With rVV10, we obtain for the (010) surface of ordered Zr0.5Ti0.5Si (P21/m) (5.6 Å thick film) a WF of 4.09 eV.
With PBEsol+D3(BJ), we obtain for the (11-20) surface of MgZnO2 (P3m1) (8.2 Å film) a theoretical energy band gap of 2.24 eV. As measured, MgZnO2 (alloy, P63mc) has a band gap of 4.5 eV (film).
Calculations on HfTa2C3 (P-3m1) with DFT (PBEsol) yield a lattice constant a of 3.177 Å, a unit cell dimension c of 7.779 Å, a volumetric mass density of 14.08 g/cm^3, a mean nearest-neighbour distance of 2.238 Å and a min. internuclear distance of 2.228 Å.
Calculations on the (10-11) surface of corundum-type indium(III) oxide (R-3c) (9.2 Å thick film) with AM05 yield an E_vac − E_VBM of 6.30 eV. As measured, In2O3 (Ia-3) has an ionisation energy of 8.15 eV.
Calculations on a scandium-on-lanthanum substitution (Sc_{La}) in 2H-lanthanum dibromide (1-in-8 replacement) with PET-OMat-S (machine-learned potential) (remark: doubtful: it includes the strain energy of another functional's geometry) yield a substitutional energy of 0.98 eV.
Calculations on a (111)-oriented slab of cobalt disilicide (~12 Å thick, outermost Si replaced by Cu) with DFT (PBE) yield a WF of 4.41 eV.
Calculations on the (100) surface of Li2Ag5 (C2/m) (4.9 Å thick film) with DFT (PBEsol) yield a N(E) within ~0.2 eV of EF of 0.228 states/eV per atom.
With PBE+SOC, we obtain for a neutral zirconium vacancy (V_{Zr}) in ZrTi2N3 (P-3m1) (simulation box of 24 atoms) a N(E) within ~0.4 eV of EF of 0.368 states/eV per atom.
With DFT (PBEsol), we obtain for the (10-10) surface of 2H-silicon carbide (P63mc) (8.0 Å slab, dangling bonds saturated with H) a theoretical minimum direct band gap of 3.033 eV. Experiment gives bulk SiC (cubic, F-43m) a smallest direct gap of 6.0 eV (300 K).
Calculations on CoNiIn2 (P4/mmm) with PET-OMat-S (machine-learned potential) yield a bulk modulus B0 of 115 GPa.
Calculations on the (111) surface of CaF2-type nickel disilicide (15.6 Å thick film) with DFT (PBEsol) yield a surface energy of 1.22 J m-2.
With DFT (PBEsol), we obtain for a fluorine-on-oxygen substitution (F_{O}) (site 1 of 2) in BZO (I4/mcm) (1-in-18 replacement) a theoretical largest spacing between adjacent energy levels near the Fermi level of 3.161 eV and a theoretical E_LUMO − E_HOMO of 0.000 eV. Measurements on undoped BaZrO3 (perovskite, Pm-3m) find a band gap of 5.0 eV (powder, optical spectroscopy).